Calculated properties

Formula; Space group; Theory; Calculated band gap Eg [eV]; experimental value
delafossite CuFeO2; #166; DFT-HSE06; 1.93; band gap 1.15 eV (optical)
orthorhombic BiRhSe; #61; DFT-HSE06; 0.62; -
orthorhombic Sr2Pt2Au; #64; DFT-r2SCAN; 0.00; -
ZrOS; P213; DFT-HSE06; 3.55; -
trigonal NaLi2Ca3Mg3SbAs2Te3; #156; DFT-r2SCAN; 1.56; -
Ba7SrCaSi12O15(CN2)6N8; P1; PBE0; 5.73; -
orthorhombic Pb2Cd3O7; #36; DFT-HSE06; 0.74; -
GaAl2Sb3; I-4m2; r²SCAN+rVV10; 1.07; -